Simulation summary

Crystal & Symmetry & System & experiment & Theory & Remark & Result \\
\hline
hexagonal Ru$_{3}$Ir & P$\bar{6}$m2 & - & - & PBEsol & - & phonon resistivity ρ$_{ph}$ perpendicular to c at T = 300 K 7.067 μΩ cm; phonon-induced electrical resistivity in the c direction at 300 K 8.208 μΩ cm; electron-phonon coupling constant λ 0.403; electron MFP at 300 K 7.776 nm \\
hexagonal HfNbN$_{2}$ & P$\bar{6}$m2 & cell parameters taken from HfWN$_{2}$ & - & PBEsol & doubtful & phonon resistivity ρ$_{ph}$ perpendicular to c at T = 300 K 20.55 μΩ cm; electron MFP at 300 K 5.655 nm \\
AlB2-type niobium diboride & P6/mmm & - & resistivity 32 μΩ cm (hexagonal), resistivity 12 μΩ cm (295 K, handbook value), electron–phonon coupling constant 0.36 (polycrystal, by McMillan's formula, McMillan formula from calorimetric Tc and Debye temperature) & PBEsol & doubtful & phonon resistivity ρ$_{ph}$ perpendicular to c at T = 300 K 8.622 μΩ cm; phonon-induced electrical resistivity in the c direction at 300 K 8.452 μΩ cm; electron-phonon coupling constant λ 0.688 \\
trigonal Pt$_{2}$Cu & P$\bar{3}$m1 & cell parameters taken from Al$_{2}$Cu & - & r²SCAN & - & phonon resistivity ρ$_{ph}$ perpendicular to c at T = 300 K 9.709 μΩ cm; phonon-induced electrical resistivity in the c direction at 300 K 8.880 μΩ cm; electron-phonon coupling constant λ 0.356; electron MFP at 300 K 7.797 nm \\
cubic elemental lithium & Im$\bar{3}$m & (001) biaxial strain, ε = -4.5% & unstrained Li (Im-3m): resistivity 9.35 μΩ cm (298 K, conductivity), resistivity 8.47 μΩ cm (273 K, printed as conductivity); unstrained Li (phase not stated): electron–phonon coupling constant 0.45 (point-contact (transport-like) lambda, free-electron model, point-contact spectroscopy) & r²SCAN & - & phonon resistivity ρ$_{ph}$ perpendicular to c at T = 300 K 9.793 μΩ cm; phonon-induced electrical resistivity in the c direction at 300 K 9.109 μΩ cm; electron-phonon coupling constant λ 0.416; electron MFP at 300 K 12.21 nm \\
delta′-niobium(III) nitride & P6$_{3}$/mmc & - & NbN (Fm-3m): electron–phonon coupling constant 0.906 (by McMillan's formula); NbN (phase not stated): resistivity 78 μΩ cm & r²SCAN & - & phonon resistivity ρ$_{ph}$ perpendicular to c at T = 300 K 19.67 μΩ cm; phonon-induced electrical resistivity in the c direction at 300 K 15.70 μΩ cm; electron-phonon coupling constant λ 0.184; electron MFP at 300 K 15.45 nm \\
B2 MgLa & Pm-3m & +2% uniaxial strain along [001], other dimensions held & - & PBEsol & - & phonon resistivity ρ$_{ph}$ perpendicular to c at T = 300 K 44.11 μΩ cm; phonon-induced electrical resistivity in the c direction at 300 K 43.37 μΩ cm; electron-phonon coupling constant λ 0.519; electron MFP at 300 K 3.636 nm \\
tetragonal yttrium nickel borocarbide & I4/mmm & (001) plane strained biaxially by -3%, remaining dimensions unchanged & unstrained YNi2B2C (I4/mmm): resistivity 36 μΩ cm (single crystal, 300 K) & PBEsol & - & phonon resistivity ρ$_{ph}$ perpendicular to c at T = 300 K 27.20 μΩ cm; phonon-induced electrical resistivity in the c direction at 300 K 29.81 μΩ cm; electron-phonon coupling constant λ 0.656; electron MFP at 300 K 4.445 nm \\